Calculated properties

We ran PBEsol on WMoRu5Cu in Amm2 and found that its bulk resistivity at room temperature is 27.9 μΩ-cm. When tetragonal ZnZr₂Mg in P4/mmm, no. 123 is calculated with r2SCAN, the bulk resistivity at room temperature is 33.4 μΩ-cm. When CaCu2Sn in R-3m is calculated with r2SCAN, the bulk resistivity at room temperature is 20.9 μΩ-cm. We ran PBEsol on orthorhombic TiHf₃N₄ in Cmmm, no. 65 and found that its bulk resistivity at room temperature is 16.3 μΩ-cm. When tetragonal NiPdGe in P4/nmm, no. 129 (+1% strain applied along the [001] axis) is calculated with r2SCAN, the bulk resistivity at room temperature is 12.2 μΩ-cm. When Ca2ZnGa in Fm-3m is calculated with PBEsol (remark: doubtful: two programs disagree under PBEsol), the bulk resistivity at room temperature is 25.3 μΩ-cm. When cubic CuRuTi₂ in Fm-3m, no. 225 is calculated with r2SCAN, the bulk resistivity at room temperature is 28.1 μΩ-cm. We ran r2SCAN on tetragonal Rh₂MgB₂ in I4/mmm, no. 139 (using the MgCo₂B₂ cell parameters) and found that its bulk resistivity at room temperature is 7.8 μΩ-cm. When tetragonal CuCaSi₃ in I4mm, no. 107 (using the CaPtSi₃ cell parameters) is calculated with PBEsol, the bulk resistivity at room temperature is 15.4 μΩ-cm. We ran PBEsol on rhombohedral AlNb₂C in R-3m, no. 166 and found that its bulk resistivity at room temperature is 28.6 μΩ-cm. Experiment gives AlNb2C (P63/mmc) a resistivity of 29 μΩ cm (300 K). When orthorhombic TaSc₃N₄ in Cmmm, no. 65 is calculated with PBEsol, the bulk resistivity at room temperature is 15.6 μΩ-cm. We ran r2SCAN on Mg3NbIr4 in P4/mmm and found that its bulk resistivity at room temperature is 5.0 μΩ-cm.